Crystal & Symmetry & Case & Method & Volume per atom [Å3/atom] & measured \\
\hline
NiInSn & P3m1 & - & DFT (PBEsol) & 19.4 & - \\
Hf5ZrN6 & #187 & -1% (0001) biaxial strain & DFT (PBEsol) & 11.3 & - \\
Ga3AlSb4 & #6 & - & PET-OMAD-S (machine-learned potential) & 28.7 & - \\
AlBP2 & #156 & - & WC & 15.8 & - \\
L12 PtNi3 & Pm-3m & at 2 GPa & MEAM (force field) & 11.8 & - \\
diaspore (HAlO2) & - & - & PBE+D3(BJ) & 7.4 & volume = 7.38 Å³/atom (diffraction) \\
cuprite Cu2O & - & -1.2% (001) biaxial strain & DFT-LDA & 12.2 & unstrained Cu2O (Pn-3m): volume = 12.97 Å³/atom (diffraction) \\
Hf2ZrTiO8 & #160 & - & PET-OMat-S (machine-learned potential) & 10.6 & - \\
Ga2S2Te & I41md & - & revTPSS & 25.7 & - \\
shandite-type Co3InSnS2 & - & -1.5% (11-20) biaxial strain & DFT (PBE) & 15.5 & - \\
SnHfS2Se2 & P2/m & - & DFT-LDA & 22.6 & - \\
TiNb2N3 & #71 & - & r2SCAN meta-GGA & 10.3 & - \\